DFT results

Compound, Space group, Case, Theory, Formation energy per atom [eV/atom], expt.
BCAO, "R-3, #148", -, r2SCAN meta-GGA, -1.74, -
bcc elemental silver, -, -, r2SCAN+rVV10, 0.04, -
CsKBa5Nb8O26, "Imm2, #44", -, r2SCAN meta-GGA, -3.05, -
TlSc3O5, "Pnma, #62", -, HSE06 hybrid DFT, -3.12, -
NaSnGe4N7, "P31c, #159", non-spin-polarized, r2SCAN meta-GGA, -0.13, -
VMo9As8, P4/m, -, DFT (PBEsol), -0.36, -
Pd3PbSn5, "P4/nmm, #129", -, r2SCAN meta-GGA, -0.31, -
KCu2GeSe4, "I-42m, #121", -, r2SCAN+rVV10, -0.47, -
Al6Ge5, "R-3c, #167", -, HSE06 hybrid DFT, 0.03, -
tristrontium tungstate, "R-3, #148", -, r2SCAN meta-GGA, -2.97, -
Cu5ZnRuV6O23, P21, -, r2SCAN+U+rVV10, -1.67, -
MgZrNi3ZnSb3, Cm, -, r2SCAN+rVV10, -0.50, -
ordered Sn0.5Si0.5O2, "I41/amd, #141", -, r2SCAN meta-GGA, -2.29, -
3R-cuprous chromite, -, -, r2SCAN meta-GGA, -1.76, "formation enthalpy = -670.8 kJ/mol, or -1.738 eV/atom (delafossite 3R, powder, 298 K, third-law analysis of literature emf data with measured heat capacity)"
Zn16Si16PN31, P1, -, r2SCANh, -0.94, -
Pa2GeO6, "P-1, #2", -, r2SCAN+rVV10, -3.25, -